DFT results

At the rev-vdW-DF2 level, Bi3SbTe6 (space group R3m) (-0.5% biaxial strain in the (0001) plane) shows a volume of 34 Å³ per atom. At the PBEsol level, CoFe (space group Cmmm) (+3% uniaxial strain along [100]) shows a volume of 11 Å³ per atom. Experimentally, unstrained CoFe (Pm-3m) has a volume of 11.66 Å³/atom (diffraction). At the PBEsol level, CsScBr2Cl (space group P4/mmm) (under biaxial strain of +1.5% in the (110) plane) shows a volume of 30 Å³ per atom. At the PET-MAD-S 1.6 (machine-learned potential) level, CdZn4S4Se (space group R3m) shows a volume of 21 Å³ per atom. At the AM05 level, LiBiH6 (space group R-3) shows a volume of 11 Å³ per atom. According to PBE, CuS (space group F-43m) has a volume of 18 Å³ per atom. In the lab, CuS (P63/mmc) shows a volume of 16.97 Å³/atom (diffraction). At the PBEsol level, Au2In (space group P63/mmc) shows a volume of 19 Å³ per atom. According to r2SCAN, Ba2TiSiO6 (space group Fm-3m) has a volume of 12 Å³ per atom.